{"compound": "InS", "space_group": "P63/mmc", "system": "on the lattice of InSe", "experiment": "unstrained InS (Pnnm): smallest direct gap 2.45 eV (single crystal, 290 K, electroreflectance)", "method": "PBE0", "theoretical minimum direct band gap [eV]": 1.917}
{"compound": "ReSTe", "space_group": "P63mc", "method": "PBE+D3(BJ)", "elastic modulus C33 [GPa]": 70.36, "elastic modulus C44 [GPa]": 21.79}
{"compound": "monoclinic TaNb₂AsO₁₀", "space_group": "Pm", "system": "at 2.5 GPa", "method": "PET-OMat-S (machine-learned potential)", "mean atomic volume [A^3/atom]": 14.6}
{"compound": "tetragonal LiCu₂Al₂", "space_group": "P4/nmm", "method": "PBE", "theoretical band-gap energy [eV]": 0.00}